Calculated properties

Q: What does LAK give for 1T-TiS₂?
A: The atomic volume is 20.7 Å³/atom.
Experimentally, it has a volume of 18.96 Å³/atom (diffraction).

Task: estimate the HSE06 result for inverse spinel In₂MgS₄ (space group Imma, #74).
Answer: atomic volume 22.2 Å³/atom
Experiment gives In2MgS4 (Fd-3m) a volume of 21.80 Å³/atom (diffraction).

Q: What does r²SCANh, Reuss's bound, as under hydrostatic pressure give for GdFe3(BO3)4 (space group R32)?
A: The incompressibility is 177 GPa.

Task: estimate the PBEsol result for defect chalcopyrite Ga₂HgSe₄.
Answer: atomic volume 25.3 Å³/atom

Q: What does RPBE give for orthorhombic SnAg₈Se₆ (remark: it relaxed far from the starting structure)?
A: The atomic volume is 25.9 Å³/atom.
In the lab, it shows a volume of 22.80 Å³/atom (diffraction).

Q: What does r²SCAN0 give for SrCu2O2 (space group I41/amd)?
A: The theoretical Eg (direct) is 4.13 eV.
When SrCu2O2 (I41/amd) is measured, the band gap is 3.3 eV (tetragonal, direct).

Q: What does PBEsol give for GdSi (space group Pnma) (remark: in its own antiferromagnetic order)?
A: The magnetic moment per atom is 0.00 μB/atom.
Experimentally, it has a saturation moment per atom of 3.65 μB (single crystal, in a saturating field, 4.2 K, pulsed-field magnetization up to 40 T).

Q: What does r²SCAN+rVV10 give for RbInS2 (space group C2/c)?
A: The atomic volume is 29.4 Å³/atom.
In experiments on it, the volume is 29.33 Å³/atom (diffraction).

Q: What does revPBE give for 211 MAX phase AlV₂C?
A: The ΔEf is -0.51 eV/atom.
In experiments on it, the formation enthalpy is -188 kJ/mol (give or take 0.037, at 298 K, from a reaction's equilibrium temperature).

Task: estimate the HSE06 result for lacunar spinel Mo₄GaS₈ (space group F-43m, #216).
Answer: theoretical band gap 0.99 eV

Q: What does PET-OMat (a learned potential that was trained on PBE), at its own relaxed structure and not DFT's give for Heusler InTiNi₂?
A: The atomic volume is 14.3 Å³/atom.

Q: What does PBE+D3 give for monoclinic WNiO₄ (remark: the highest of several in any direction)?
A: The zone-center LO phonon frequency is 824 cm-1.

Task: estimate the r2SCAN result for Zn4Si2O7(OH)2·H2O (space group Imm2).
Answer: ΔEf -1.88 eV/atom
As measured, it has a formation enthalpy of -3865 kJ/mol for Zn4Si2H4O10 (298.15 K, melt solution calorimetry).

Q: What does HSE06+D3 give for tetragonal NdTe₂ (space group P4/nmm, #129)?
A: The ΔEf is -1.56 eV/atom.

Task: estimate the r²SCAN+D4 result for AlB2-type MgB2 (space group P6/mmm).
Answer: ΔEf -0.20 eV/atom
Experiment gives MgB2 (P6/mmm) a formation enthalpy of -13.3 kcal/mol, or -0.192 eV/atom (298 K).

Q: What does revPBE+D3 give for orthorhombic CdHgSBr (space group Cmmm, #65)?
A: The ΔEf is -0.25 eV/atom.

Q: What does rVV10 give for scheelite WSrO₄ (space group I4₁/a, #88)?
A: The ΔEf is -2.88 eV/atom.
In experiments on it, the formation enthalpy is -1639 kJ/mol (298 K, Barin's thermochemical tables).

Q: What does PBE+D3 give for tetragonal Ag₂Gd (space group I4/mmm, #139)?
A: The a-axis lattice constant is 3.701 Å and the c-axis lattice parameter is 9.281 Å.
In experiments on it, a = 3.743, c = 9.352 Å (diffraction).

Task: estimate the revPBE+D3 result for orthorhombic W₃Al₂O₁₂ (remark: D3 may have made this false).
Answer: ΔEf -2.29 eV/atom

Q: What does OFR2 give for hexagonal Sn₃Lu₅ (space group P6₃/mcm, #193)?
A: The ΔEf is -0.72 eV/atom.

Task: estimate the HSE06, corrected for spin-orbit coupling result for monoclinic Pb₇O₇BBr₃ (space group C2/c, #15).
Answer: theoretical Eg (direct) 2.84 eV

Q: What does HSEsol give for In6S7 (space group P21/m)?
A: The atomic volume is 22.5 Å³/atom.
In experiments on it, the volume is 22.86 Å³/atom (diffraction).

Task: estimate the rVV10 result for ScNi (space group Pm-3m).
Answer: a-axis lattice constant 3.173 Å
As measured, it has a = 3.171 Å (CsCl type).

Q: What does BLYP give for tetragonal ZnLa₂BaO₅ (space group I4/mcm, #140)?
A: The theoretical band gap is 3.34 eV.
As measured, it has an optical gap of 4.7 eV (roughly, from a Tauc plot for an indirect gap, at an unstated temperature, by diffuse reflectance, on a powder).